Relaxed structures from a DFT study of W on Al's site in AlSb (F-43m)

They can include metastable forms and reference structures, such as a clean host or a free molecule. Learned potentials proposed many of the starting structures, and made any amorphous part.

A periodic cell (Al63Sb64W, charge -1), relaxed in r2SCAN+rVV10:
128
Lattice="-12.3163 0 12.3163 0 12.3163 12.3163 -12.3163 12.3163 0" pbc="T T T"
Al -6.164 6.157 0.006
Al -6.168 9.245 3.083
Sb -4.624 4.618 4.612
Sb -7.699 7.695 4.625
Sb -10.769 10.778 4.607
Sb -13.853 13.861 4.607
Al -3.08 3.071 6.144
Al -12.314 12.317 6.139
Al -12.31 6.158 6.154
Al -6.156 6.155 6.162
Al -9.236 9.25 6.153
Al -3.075 9.242 6.171
Al -12.317 18.476 6.164
Sb -7.706 4.617 7.695
Sb -10.771 7.704 7.69
Sb -4.612 7.69 7.704
Sb -13.857 10.781 7.684
Sb -7.685 10.776 7.697
Sb -16.941 13.858 7.691
Sb -10.774 13.853 7.685
Sb -13.86 16.925 7.691
Al -6.172 3.071 9.237
Al -15.399 6.163 9.235
Al -9.241 6.161 9.238
Al -12.321 9.238 9.226
Al -6.144 9.242 9.242
Al -15.405 12.311 9.229
Al -9.231 12.318 9.229
Al -12.317 15.386 9.23
Al -15.389 18.465 9.243
Al -9.237 18.473 9.244
Al -12.307 21.554 9.253
Sb -10.775 4.624 10.771
Sb -13.86 7.706 10.774
Sb -7.689 7.698 10.77
Sb -16.948 10.78 10.777
Sb -10.775 10.774 10.766
Sb -4.603 10.774 10.776
Sb -13.861 13.847 10.771
Sb -7.687 13.849 10.775
Sb -20.026 13.86 10.78
Sb -16.94 16.925 10.771
Sb -10.777 16.922 10.776
Sb -13.853 20 10.777
W -12.313 0.007 12.319
Al -9.241 3.087 12.328
Al -12.323 6.153 12.31
Al -15.408 9.238 12.315
Al -9.236 9.233 12.31
Al -18.493 12.316 12.32
Al -12.321 12.306 12.313
Al -6.141 12.313 12.314
Al -15.403 15.386 12.316
Al -9.235 15.383 12.315
Al -18.467 18.476 12.315
Al -12.313 18.466 12.319
Al -15.378 21.554 12.322
Al -9.248 21.555 12.317
Sb -10.785 7.699 13.848
Sb -7.691 10.772 13.847
Sb -23.117 13.843 13.83
Sb -16.925 20.011 13.848
Sb -13.823 23.117 13.829
Sb -13.863 4.622 13.855
Sb -16.945 7.702 13.864
Sb -20.026 10.777 13.865
Sb -13.867 10.774 13.859
Sb -10.777 13.842 13.857
Sb -16.947 13.852 13.859
Sb -4.606 13.854 13.853
Sb -20.008 16.949 13.855
Sb -13.856 16.922 13.854
Sb -7.698 16.922 13.86
Sb -10.772 20 13.861
Al -12.305 3.087 15.389
Al -15.396 6.159 15.391
Al -9.237 6.167 15.393
Al -12.322 9.233 15.398
Al -21.557 12.339 15.392
Al -15.404 12.317 15.403
Al -9.236 12.301 15.398
Al -18.476 15.406 15.399
Al -12.319 15.384 15.399
Al -6.153 15.379 15.391
Al -15.388 18.475 15.393
Al -9.236 18.467 15.398
Al -18.465 21.55 15.389
Al -12.316 21.555 15.385
Al -15.384 24.62 15.387
Sb -13.864 7.697 16.943
Sb -16.938 10.774 16.947
Sb -10.783 10.77 16.944
Sb -13.857 13.848 16.945
Sb -7.698 13.847 16.935
Sb -20.007 13.862 16.941
Sb -23.094 16.949 16.938
Sb -16.929 16.941 16.936
Sb -10.773 16.922 16.936
Sb -20.012 20.023 16.933
Sb -13.843 20.011 16.931
Sb -16.934 23.096 16.93
Al -18.468 12.329 18.48
Al -12.317 12.312 18.491
Al -21.551 15.406 18.471
Al -15.392 15.402 18.48
Al -9.242 15.38 18.481
Al -18.472 18.482 18.473
Al -21.556 21.548 18.485
Al -15.393 21.551 18.462
Al -18.475 24.622 18.473
Sb -13.856 10.773 20.029
Sb -16.929 13.861 20.02
Sb -10.779 13.855 20.026
Sb -20.01 16.942 20.016
Sb -13.851 16.948 20.011
Sb -23.098 20.008 20.023
Sb -16.936 20.025 20.013
Sb -20.017 23.096 20.015
Al -15.384 12.331 21.565
Al -18.47 15.402 21.556
Al -12.327 15.399 21.557
Al -18.487 21.55 21.557
Al -21.562 24.62 21.565
Sb -13.826 13.84 23.122
Sb -16.939 16.948 23.098
Sb -20.019 20.011 23.106
Sb -23.12 23.117 23.126
Al -15.393 15.397 24.62

A periodic cell (Al63Sb64W, charge -2, atomic moments summing to 0.3 μB), relaxed in r2SCAN+rVV10:
128
Lattice="-12.3163 0 12.3163 0 12.3163 12.3163 -12.3163 12.3163 0" pbc="T T T"
Al -3.073 6.141 3.072
Al -6.165 9.231 3.075
Sb -4.619 4.604 4.613
Sb -7.701 7.683 4.615
Sb -10.768 10.772 4.615
Sb -13.854 13.86 4.607
Al -12.316 12.316 6.143
Al -6.16 6.145 6.157
Al -9.241 9.231 6.154
Al -3.075 9.232 6.163
Al -6.156 12.317 6.159
Al -15.39 15.383 6.153
Al -12.312 18.479 6.168
Sb -7.704 4.603 7.695
Sb -10.775 7.685 7.695
Sb -4.619 7.686 7.697
Sb -13.853 10.772 7.688
Sb -7.695 10.764 7.694
Sb -16.941 13.854 7.697
Sb -10.775 13.853 7.689
Sb -13.862 16.933 7.696
Al -9.244 6.141 9.243
Al -12.322 9.225 9.231
Al -6.152 9.234 9.242
Al -15.403 12.304 9.23
Al -9.237 12.31 9.229
Al -18.485 15.384 9.246
Al -12.319 15.391 9.23
Al -15.386 18.48 9.246
Al -9.242 18.483 9.241
Sb -10.777 4.603 10.778
Sb -13.857 7.685 10.777
Sb -7.695 7.686 10.772
Sb -16.944 10.773 10.78
Sb -10.777 10.765 10.772
Sb -4.61 10.774 10.768
Sb -13.862 13.846 10.77
Sb -7.697 13.85 10.768
Sb -20.026 13.857 10.782
Sb -16.937 16.933 10.771
Sb -10.787 16.935 10.775
Sb -13.856 20.029 10.775
W -12.319 0.02 12.321
Al -12.319 6.139 12.317
Al -15.402 9.225 12.314
Al -9.235 9.225 12.316
Al -18.491 12.314 12.321
Al -12.322 12.306 12.313
Al -6.148 12.315 12.309
Al -21.558 15.391 12.342
Al -15.402 15.39 12.315
Al -9.241 15.389 12.307
Al -18.467 18.477 12.323
Al -12.318 18.491 12.316
Al -6.169 18.474 12.312
Al -15.381 21.575 12.33
Sb -7.691 10.77 13.846
Sb -23.114 13.829 13.837
Sb -4.61 13.853 13.849
Sb -13.856 16.933 13.845
Sb -16.928 20.018 13.848
Sb -13.827 23.134 13.83
Sb -13.856 4.602 13.857
Sb -16.938 7.685 13.859
Sb -10.779 7.686 13.854
Sb -20.021 10.771 13.865
Sb -13.861 10.765 13.855
Sb -10.779 13.845 13.852
Sb -16.943 13.852 13.857
Sb -20.004 16.944 13.858
Sb -7.704 16.926 13.853
Sb -10.776 20.027 13.856
Al -12.318 9.225 15.396
Al -21.554 12.333 15.396
Al -15.404 12.309 15.396
Al -9.238 12.301 15.393
Al -24.609 15.393 15.393
Al -18.473 15.404 15.402
Al -12.325 15.389 15.392
Al -6.155 15.381 15.381
Al -21.547 18.476 15.403
Al -15.393 18.479 15.388
Al -9.248 18.474 15.383
Al -18.465 21.555 15.395
Al -12.33 21.572 15.385
Al -15.39 24.621 15.39
Sb -13.86 7.686 16.935
Sb -16.938 10.762 16.937
Sb -10.784 10.77 16.937
Sb -13.863 13.848 16.934
Sb -7.699 13.848 16.926
Sb -20.003 13.858 16.944
Sb -23.092 16.946 16.946
Sb -16.932 16.948 16.932
Sb -10.778 16.926 16.928
Sb -20.013 20.027 16.933
Sb -13.85 20.012 16.927
Sb -16.937 23.099 16.941
Al -12.325 12.311 18.483
Al -6.161 12.312 18.473
Al -21.546 15.405 18.476
Al -15.399 15.402 18.471
Al -9.248 15.377 18.474
Al -18.476 18.485 18.475
Al -12.323 18.472 18.464
Al -15.395 21.549 18.466
Al -21.554 21.554 18.483
Sb -13.864 10.771 20.02
Sb -10.781 13.849 20.018
Sb -16.939 13.858 20.004
Sb -20.016 16.948 20.018
Sb -13.855 16.941 20.005
Sb -23.102 20.02 20.021
Sb -16.936 20.024 20.014
Sb -20.011 23.1 20.011
Al -18.475 15.402 21.548
Al -15.403 18.471 21.547
Al -15.39 12.335 21.556
Al -12.335 15.388 21.555
Al -24.618 21.577 21.569
Al -18.485 21.552 21.553
Al -21.561 24.62 21.562
Sb -13.831 13.831 23.114
Sb -16.944 16.941 23.095
Sb -20.02 20.017 23.102
Sb -23.123 23.138 23.126
Al -15.39 15.389 24.611
Al -21.567 21.574 24.619

A periodic cell (Al63Sb64W, atomic moments summing to 2.3 μB), relaxed in r2SCAN+rVV10:
128
Lattice="-12.3163 0 12.3163 0 12.3163 12.3163 -12.3163 12.3163 0" pbc="T T T"
Al -3.074 0.014 3.077
Al -3.073 6.129 3.074
Al -6.15 9.214 3.078
Al -12.312 9.261 3.078
Al -9.168 12.288 3.149
Al -12.309 15.39 3.102
Sb -4.62 4.604 4.619
Sb -7.699 7.684 4.619
Sb -10.768 10.771 4.64
Sb -13.852 13.852 4.635
Al -3.081 9.216 6.144
Al -6.158 0.008 6.157
Al -6.16 6.145 6.156
Al -15.395 9.246 6.161
Al -9.24 9.214 6.167
Al -12.31 12.314 6.172
Al -6.161 12.293 6.157
Al -15.395 15.394 6.167
Al -9.233 15.398 6.173
Al -12.315 18.473 6.162
Sb -7.698 4.604 7.696
Sb -10.78 7.675 7.706
Sb -4.625 7.688 7.691
Sb -13.853 10.775 7.708
Sb -7.706 10.761 7.7
Sb -16.933 13.853 7.704
Sb -10.776 13.859 7.71
Sb -13.858 16.939 7.703
Al -9.24 0.012 9.239
Al -9.245 6.129 9.242
Al -3.08 6.165 9.239
Al -18.474 9.246 9.239
Al -12.318 9.224 9.239
Al -6.172 9.216 9.236
Al -15.391 12.317 9.244
Al -9.242 12.306 9.239
Al -3.148 12.287 9.167
Al -18.471 15.394 9.242
Al -12.315 15.404 9.243
Al -6.169 15.395 9.234
Sb -10.785 4.586 10.783
Sb -13.853 7.68 10.779
Sb -7.71 7.677 10.777
Sb -16.926 10.773 10.783
Sb -10.781 10.764 10.778
Sb -4.641 10.769 10.763
Sb -20.002 13.85 10.783
Sb -13.852 13.861 10.781
Sb -7.709 13.856 10.773
Sb -16.934 16.939 10.778
Sb -10.78 16.951 10.777
Sb -13.861 20.03 10.771
W -12.295 0.116 12.338
Al -12.314 6.139 12.318
Al -15.393 9.222 12.316
Al -9.241 9.225 12.315
Al -21.557 9.262 12.321
Al -3.089 9.251 12.305
Al -18.462 12.314 12.324
Al -12.318 12.31 12.315
Al -6.171 12.312 12.307
Al -21.538 15.386 12.324
Al -15.391 15.405 12.318
Al -9.245 15.401 12.31
Al -3.082 15.371 12.306
Al -18.474 18.473 12.32
Al -12.32 18.494 12.313
Al -6.163 18.472 12.312
Sb -13.848 4.587 13.849
Sb -7.706 10.773 13.85
Sb -4.631 13.848 13.849
Sb -10.782 13.859 13.85
Sb -13.837 23.121 13.816
Sb -16.926 7.675 13.855
Sb -10.777 7.683 13.855
Sb -19.993 10.77 13.866
Sb -13.853 10.763 13.851
Sb -16.923 13.858 13.857
Sb -20.008 16.934 13.863
Sb -7.703 16.935 13.852
Sb -13.855 16.951 13.853
Sb -16.939 20.024 13.852
Sb -10.777 20.03 13.856
Sb -23.001 13.839 13.954
Al -12.316 9.225 15.392
Al -6.159 9.247 15.394
Al -15.393 12.305 15.39
Al -9.243 12.315 15.387
Al -18.462 15.398 15.398
Al -12.322 15.4 15.387
Al -6.164 15.393 15.39
Al -21.548 18.474 15.401
Al -15.396 18.489 15.393
Al -9.243 18.478 15.388
Sb -13.855 7.677 16.924
Sb -16.933 10.762 16.927
Sb -10.781 10.774 16.924
Sb -13.859 13.855 16.923
Sb -7.702 13.852 16.927
Sb -23.084 16.937 16.946
Sb -16.932 16.95 16.934
Sb -10.78 16.935 16.927
Sb -20.012 20.023 16.935
Sb -13.855 20.029 16.932
Sb -16.929 23.102 16.93
Sb -19.982 13.871 16.967
Al -9.238 9.247 18.471
Al -12.324 12.312 18.461
Al -15.399 15.395 18.462
Al -9.24 15.393 18.466
Al -18.472 18.486 18.476
Al -12.321 18.472 18.468
Sb -13.868 10.769 19.99
Sb -10.781 13.849 19.998
Sb -16.968 13.866 19.979
Sb -13.858 16.928 20.009
Sb -20.013 16.951 20.018
Sb -23.095 20.026 20.008
Sb -16.931 20.021 20.02
Sb -20.017 23.101 20.017
Al -12.326 9.251 21.543
Al -12.326 15.372 21.546
Al -21.557 18.49 21.552
Al -15.397 18.467 21.552
Sb -13.927 13.792 23.017
Sb -16.937 16.927 23.092
Sb -20.018 20.028 23.095
Sb -23.134 23.123 23.111

A periodic cell (Al26Sb27W, charge -1), relaxed in r2SCAN+rVV10 with forces of up to 0.11 eV/Å left:
54
Lattice="9.2372 0 -9.2372 0 9.2372 -9.2372 9.2372 9.2372 0" pbc="T T T"
Sb 10.691 10.937 -17.031
Sb 17.235 17.018 -16.988
Sb 13.998 14.003 -16.913
Al 12.156 9.315 -15.467
Al 15.487 12.471 -15.297
Al 18.392 15.28 -15.255
Sb 13.734 10.89 -13.993
Sb 14.05 16.91 -13.964
Sb 10.739 7.713 -13.855
Sb 10.77 13.944 -13.909
Sb 7.675 10.829 -13.838
Sb 17.149 13.615 -13.547
Al 15.191 9.256 -12.5
Al 12.451 18.389 -12.477
Al 15.492 15.324 -12.375
Al 12.266 6.143 -12.302
Al 9.204 9.248 -12.311
Al 12.262 12.371 -12.344
Sb 10.732 17.044 -10.917
Sb 10.699 4.586 -10.811
Sb 7.644 7.735 -10.765
Sb 13.818 7.717 -10.795
Sb 16.561 10.742 -10.761
Sb 4.516 10.832 -10.791
Sb 10.742 10.821 -10.797
Sb 7.677 13.893 -10.792
Sb 13.748 13.989 -10.828
W 18.424 9.511 -9.517
Al 9.217 6.174 -9.261
Al 12.292 9.283 -9.265
Al 12.169 15.48 -9.265
Al 5.993 3.247 -9.213
Al 12.374 3.289 -9.152
Al 15.51 6.323 -9.236
Al 6.094 9.308 -9.245
Al 9.207 12.346 -9.235
Sb 7.638 4.692 -7.703
Sb 10.754 7.738 -7.724
Sb 4.508 7.774 -7.736
Sb 7.651 10.834 -7.686
Sb 13.829 10.807 -7.694
Sb 10.736 13.871 -7.671
Al 6.287 0.033 -6.276
Al 6.072 6.24 -6.206
Al 12.355 6.24 -6.199
Al 9.221 9.285 -6.168
Al 3.051 3.094 -6.121
Al 9.175 3.154 -6.143
Sb 7.636 7.75 -4.668
Sb 4.598 4.669 -4.633
Sb 10.796 10.752 -4.583
Al 6.104 3.115 -3.07
Al 9.173 6.183 -3.133
Al 0.937 1.919 -1.967

A periodic cell (Al26Sb27W, charge +1, atomic moments summing to 1.7 μB), relaxed in r2SCAN+rVV10:
54
Lattice="9.2372 0 -9.2372 0 9.2372 -9.2372 9.2372 9.2372 0" pbc="T T T"
Sb 10.743 10.763 -16.971
Sb 13.847 13.846 -16.925
Sb 16.909 16.918 -16.91
Al 12.325 9.241 -15.385
Sb 13.854 10.811 -13.858
Sb 10.786 13.844 -13.863
Sb 16.929 13.847 -13.851
Sb 13.856 16.933 -13.86
Sb 10.783 7.711 -13.85
Sb 7.705 10.782 -13.836
Al 6.163 6.16 -12.312
Al 9.233 9.225 -12.306
Al 15.38 9.242 -12.33
Al 12.303 12.307 -12.305
Sb 10.782 4.642 -10.779
Sb 7.695 7.691 -10.773
Sb 13.851 7.711 -10.783
Sb 4.638 10.782 -10.769
Sb 10.773 10.763 -10.775
Sb 7.706 13.849 -10.77
Sb 13.862 13.844 -10.786
Sb 10.805 16.92 -10.8
Sb 16.96 10.772 -10.749
Al 6.152 3.094 -9.2
Al 3.108 6.137 -9.202
Al 9.234 6.16 -9.237
Al 6.164 9.227 -9.236
Al 12.306 9.226 -9.235
Al 9.236 12.297 -9.237
W 9.23 18.405 -9.244
Sb 7.693 4.641 -7.688
Sb 4.622 7.708 -7.687
Sb 10.769 7.692 -7.7
Sb 7.697 10.765 -7.699
Sb 13.837 10.778 -7.706
Sb 10.768 13.848 -7.707
Al 3.076 3.084 -6.16
Al 9.209 3.089 -6.153
Al 12.307 6.161 -6.165
Al 9.235 9.228 -6.165
Al 6.17 12.31 -6.169
Al 6.14 0.054 -6.138
Al 0.034 6.138 -6.131
Al 6.148 6.161 -6.145
Sb 4.612 4.617 -4.619
Sb 7.69 7.709 -4.62
Sb 10.768 10.779 -4.635
Al 3.102 0.053 -3.099
Al 0.034 3.094 -3.084
Al 6.158 3.089 -3.079
Al 9.21 6.136 -3.107
Al 3.087 6.164 -3.086
Al 3.084 3.091 -0.031
Al 6.13 6.136 -0.032

A periodic cell (Al26Sb27W, charge +1, net moment 2 μB), relaxed in HSE06:
54
Lattice="9.2372 0 -9.2372 0 9.2372 -9.2372 9.2372 9.2372 0" pbc="T T T"
Sb 10.75 10.762 -16.968
Sb 13.847 13.847 -16.934
Sb 16.902 16.913 -16.903
Sb 13.854 10.793 -13.856
Sb 10.777 13.846 -13.865
Sb 13.855 16.934 -13.856
Sb 10.782 7.71 -13.848
Sb 7.705 10.782 -13.84
Sb 16.934 13.851 -13.847
Al 6.164 6.162 -12.308
Al 9.241 9.237 -12.306
Al 12.313 12.317 -12.311
Sb 10.776 4.641 -10.776
Sb 7.698 7.701 -10.777
Sb 13.848 7.708 -10.78
Sb 4.638 10.782 -10.768
Sb 10.778 10.783 -10.778
Sb 16.956 10.774 -10.752
Sb 13.866 13.848 -10.775
Sb 7.702 13.85 -10.773
Sb 10.812 16.914 -10.803
Al 6.154 3.089 -9.195
Al 3.109 6.139 -9.198
Al 9.236 6.17 -9.236
Al 6.17 9.236 -9.232
Al 12.306 9.236 -9.24
Al 9.239 12.309 -9.236
W 9.229 18.396 -9.243
Sb 7.699 4.638 -7.694
Sb 4.628 7.709 -7.69
Sb 10.778 7.7 -7.696
Sb 7.697 10.785 -7.695
Sb 13.837 10.78 -7.7
Sb 10.774 13.851 -7.698
Al 3.079 3.086 -6.154
Al 9.208 3.084 -6.158
Al 12.309 6.159 -6.164
Al 3.086 9.233 -6.151
Al 9.233 9.235 -6.167
Al 6.162 12.317 -6.16
Al 6.137 0.052 -6.134
Al 0.034 6.14 -6.129
Al 6.157 6.164 -6.15
Sb 4.62 4.624 -4.619
Sb 7.697 7.708 -4.621
Sb 10.769 10.779 -4.632
Al 3.103 0.052 -3.098
Al 0.034 3.091 -3.082
Al 6.159 3.088 -3.08
Al 9.21 6.137 -3.104
Al 3.084 6.162 -3.084
Al 6.148 9.232 -3.087
Al 3.081 3.088 -0.035
Al 6.13 6.137 -0.034

A periodic cell (Al26Sb27W, charge -1), relaxed in HSE06 with forces of up to 0.10 eV/Å left:
54
Lattice="9.2372 0 -9.2372 0 9.2372 -9.2372 9.2372 9.2372 0" pbc="T T T"
Al 12.318 12.321 -18.458
Al 15.418 15.401 -18.451
Sb 16.988 16.961 -16.97
Sb 10.786 10.777 -16.925
Sb 13.862 13.864 -16.932
Al 12.33 9.26 -15.381
Al 9.253 12.321 -15.393
Al 15.406 12.332 -15.386
Al 12.33 15.402 -15.381
Al 18.469 15.401 -15.399
Al 15.423 18.459 -15.41
Sb 10.784 7.704 -13.856
Sb 7.7 10.789 -13.858
Sb 10.779 13.864 -13.85
Sb 13.867 10.801 -13.844
Sb 16.951 13.866 -13.843
Sb 13.861 16.971 -13.849
Al 9.235 3.078 -12.302
Al 6.155 6.165 -12.318
Al 12.323 6.175 -12.306
Al 3.064 9.223 -12.287
Al 9.24 9.243 -12.322
Al 15.404 9.26 -12.306
Al 6.166 12.316 -12.308
Al 12.324 12.331 -12.306
Al 9.262 15.401 -12.295
Sb 10.787 4.632 -10.775
Sb 7.699 7.705 -10.774
Sb 13.874 7.703 -10.766
Sb 4.618 10.787 -10.772
Sb 10.782 10.781 -10.772
Sb 16.955 10.766 -10.758
Sb 7.703 13.86 -10.772
Sb 13.867 13.865 -10.76
Sb 10.741 16.96 -10.724
W 9.252 0.035 -9.223
Al 6.17 3.076 -9.24
Al 9.24 6.161 -9.232
Al 6.154 9.242 -9.232
Al 12.332 9.242 -9.23
Al 9.246 12.325 -9.228
Al 12.311 15.401 -9.24
Sb 7.698 4.63 -7.687
Sb 4.617 7.704 -7.689
Sb 10.784 7.704 -7.69
Sb 7.703 10.781 -7.69
Sb 13.869 10.784 -7.687
Sb 10.789 13.86 -7.684
Al 6.168 6.175 -6.151
Al 3.087 3.076 -6.15
Al 9.245 9.241 -6.14
Sb 4.626 4.629 -4.611
Sb 7.707 7.703 -4.599
Sb 10.787 10.785 -4.603

A periodic cell (Al26Sb27W, charge -1, net moment 4 μB), relaxed in HSE06:
54
Lattice="9.2372 0 -9.2372 0 9.2372 -9.2372 9.2372 9.2372 0" pbc="T T T"
Al 15.408 15.392 -18.457
Al 12.313 12.333 -18.442
Sb 10.818 10.82 -16.887
Sb 13.861 13.865 -16.929
Sb 16.97 16.884 -16.944
Al 9.24 6.152 -15.385
Al 6.2 9.227 -15.42
Al 12.316 9.271 -15.392
Al 9.268 12.335 -15.395
Al 15.391 12.325 -15.375
Al 12.33 15.396 -15.382
Sb 10.784 7.708 -13.86
Sb 7.711 10.79 -13.864
Sb 10.784 13.864 -13.851
Sb 13.864 10.771 -13.847
Sb 16.943 13.866 -13.844
Sb 13.862 16.97 -13.849
Al 9.224 3.099 -12.301
Al 6.157 6.161 -12.315
Al 12.324 6.18 -12.304
Al 3.052 9.227 -12.276
Al 9.245 9.244 -12.319
Al 15.413 9.27 -12.3
Al 6.163 12.31 -12.309
Al 12.335 12.324 -12.32
Al 9.254 15.389 -12.308
Sb 10.786 4.631 -10.77
Sb 7.699 7.708 -10.774
Sb 13.882 7.709 -10.766
Sb 4.608 10.789 -10.762
Sb 10.788 10.788 -10.774
Sb 16.911 10.821 -10.808
Sb 7.7 13.858 -10.775
Sb 13.866 13.866 -10.766
Sb 10.76 16.885 -10.748
Al 6.175 3.095 -9.252
W 9.244 0.037 -9.229
Al 3.084 6.155 -9.234
Al 9.243 6.165 -9.23
Al 6.155 9.244 -9.227
Al 12.333 9.243 -9.232
Al 9.245 12.326 -9.229
Sb 7.702 4.63 -7.688
Sb 4.61 7.709 -7.689
Sb 10.788 7.707 -7.686
Sb 7.7 10.788 -7.685
Sb 13.881 10.787 -7.697
Sb 10.791 13.856 -7.681
Al 6.168 6.18 -6.151
Al 3.09 3.07 -6.147
Al 9.242 9.243 -6.141
Sb 4.626 4.63 -4.611
Sb 7.708 7.707 -4.594
Sb 10.777 10.788 -4.595

A periodic cell (Al26Sb27W, charge -2, net moment 1 μB), relaxed in HSE06:
54
Lattice="9.2372 0 -9.2372 0 9.2372 -9.2372 9.2372 9.2372 0" pbc="T T T"
Al 12.338 12.323 -18.44
Al 15.439 15.422 -18.437
Sb 17.045 17.009 -17.04
Sb 13.874 13.882 -16.928
Sb 10.859 10.799 -16.843
Al 9.267 12.324 -15.368
Al 15.393 12.33 -15.381
Al 12.336 15.402 -15.376
Al 18.443 15.417 -15.429
Al 15.442 18.423 -15.434
Sb 10.773 7.685 -13.856
Sb 7.692 10.78 -13.866
Sb 16.943 13.874 -13.853
Sb 13.865 10.783 -13.846
Sb 10.788 13.881 -13.838
Sb 13.864 16.974 -13.847
Al 6.155 6.165 -12.317
Al 12.311 6.162 -12.296
Al 9.244 9.246 -12.325
Al 15.392 9.244 -12.322
Al 6.159 12.302 -12.31
Al 12.331 12.329 -12.318
Al 18.446 12.3 -12.313
Al 9.274 15.419 -12.279
Al 12.275 18.423 -12.27
Sb 10.779 4.6 -10.771
Sb 7.707 7.709 -10.766
Sb 13.874 7.694 -10.768
Sb 16.927 10.725 -10.791
Sb 4.603 10.779 -10.777
Sb 10.785 10.786 -10.77
Sb 7.689 13.865 -10.786
Sb 13.857 13.873 -10.765
Sb 10.666 17.007 -10.674
Al 15.402 12.298 -9.269
Al 12.278 15.418 -9.268
W 9.288 0.16 -9.19
Al 9.245 6.148 -9.228
Al 6.148 9.246 -9.228
Al 12.339 9.243 -9.232
Al 9.24 12.339 -9.233
Sb 7.702 4.599 -7.694
Sb 4.613 7.686 -7.701
Sb 10.785 7.705 -7.689
Sb 7.702 10.786 -7.688
Sb 13.877 10.782 -7.684
Sb 10.793 13.859 -7.68
Al 6.175 6.161 -6.166
Al 3.09 3.072 -6.149
Al 3.108 9.225 -6.125
Al 9.243 9.243 -6.136
Sb 4.627 4.63 -4.61
Sb 7.705 7.692 -4.604
Sb 10.791 10.782 -4.6

A periodic cell (Al26Sb27W, charge +3), relaxed in HSE06 with forces of up to 0.11 eV/Å left:
54
Lattice="9.2372 0 -9.2372 0 9.2372 -9.2372 9.2372 9.2372 0" pbc="T T T"
Sb 10.693 10.718 -17.032
Sb 13.856 13.86 -16.905
Sb 16.917 16.942 -16.91
Sb 13.858 10.837 -13.853
Sb 10.808 13.861 -13.855
Sb 16.911 13.86 -13.851
Sb 13.856 16.914 -13.854
Sb 10.779 7.708 -13.831
Sb 7.714 10.765 -13.826
Al 6.175 6.178 -12.297
Al 9.244 9.229 -12.288
Al 12.296 12.31 -12.289
Sb 10.769 4.653 -10.77
Sb 7.702 7.706 -10.77
Sb 13.833 7.705 -10.779
Sb 4.65 10.766 -10.762
Sb 10.774 10.772 -10.773
Sb 7.709 13.829 -10.767
Sb 13.859 13.86 -10.799
Sb 10.808 16.944 -10.786
Sb 16.998 10.75 -10.702
Al 6.105 3.137 -9.152
Al 3.129 6.115 -9.154
Al 9.236 6.185 -9.237
Al 6.186 9.23 -9.228
Al 12.288 9.225 -9.247
Al 9.236 12.282 -9.238
W 9.224 18.389 -9.249
Sb 7.705 4.652 -7.703
Sb 4.644 7.709 -7.694
Sb 10.771 7.703 -7.703
Sb 7.701 10.773 -7.699
Sb 13.822 10.762 -7.713
Sb 10.763 13.826 -7.708
Al 3.084 3.09 -6.151
Al 12.3 6.18 -6.174
Al 9.228 9.226 -6.185
Al 6.184 12.31 -6.178
Al 6.104 0.088 -6.104
Al 9.162 3.142 -6.103
Al 0.076 6.116 -6.108
Al 6.143 6.151 -6.138
Al 3.131 9.187 -6.105
Sb 10.759 10.763 -4.65
Sb 4.617 4.61 -4.62
Sb 7.696 7.706 -4.64
Al 3.132 0.089 -3.132
Al 0.078 3.135 -3.127
Al 6.152 3.095 -3.087
Al 9.168 6.121 -3.122
Al 3.096 6.151 -3.096
Al 6.114 9.188 -3.123
Al 3.136 3.144 -0.081
Al 6.114 6.119 -0.074

A periodic cell (Al26Sb27W, charge -3), relaxed in HSE06 with forces of up to 0.11 eV/Å left:
54
Lattice="9.2372 0 -9.2372 0 9.2372 -9.2372 9.2372 9.2372 0" pbc="T T T"
Al 15.466 15.455 -18.407
W 9.461 9.545 -18.257
Sb 17.12 17.08 -17.132
Sb 13.875 13.892 -16.94
Sb 11.012 10.939 -16.687
Al 18.384 15.431 -15.468
Al 15.467 18.385 -15.48
Al 15.369 12.321 -15.382
Al 12.333 15.392 -15.379
Sb 10.743 7.652 -13.86
Sb 7.673 10.767 -13.876
Sb 13.853 10.754 -13.855
Sb 16.944 13.852 -13.852
Sb 13.859 16.989 -13.855
Sb 10.774 13.888 -13.842
Al 12.311 6.162 -12.304
Al 9.232 9.237 -12.333
Al 15.42 9.286 -12.294
Al 6.162 12.299 -12.308
Al 12.326 12.322 -12.341
Al 18.4 12.253 -12.281
Al 9.303 15.449 -12.255
Al 15.369 15.377 -12.338
Al 12.233 18.384 -12.249
Sb 10.768 4.599 -10.797
Sb 7.688 7.688 -10.784
Sb 13.888 7.694 -10.773
Sb 4.594 10.767 -10.796
Sb 10.775 10.78 -10.778
Sb 7.685 13.89 -10.789
Sb 13.855 13.852 -10.761
Sb 17.024 10.613 -10.698
Sb 10.574 17.079 -10.607
Al 15.434 12.249 -9.318
Al 12.236 15.436 -9.329
Al 9.235 6.136 -9.237
Al 6.14 9.236 -9.239
Al 12.345 9.24 -9.236
Al 3.112 12.341 -9.238
Al 9.232 12.349 -9.241
Sb 7.673 4.597 -7.708
Sb 4.608 7.652 -7.731
Sb 10.777 7.699 -7.698
Sb 7.695 10.78 -7.697
Sb 13.886 10.783 -7.688
Sb 10.781 13.883 -7.693
Al 6.167 6.162 -6.167
Al 12.302 12.303 -6.173
Al 9.226 3.103 -6.123
Al 3.1 9.145 -6.133
Al 9.236 9.238 -6.129
Sb 4.615 4.612 -4.623
Sb 7.699 7.691 -4.588
Sb 10.786 10.781 -4.591
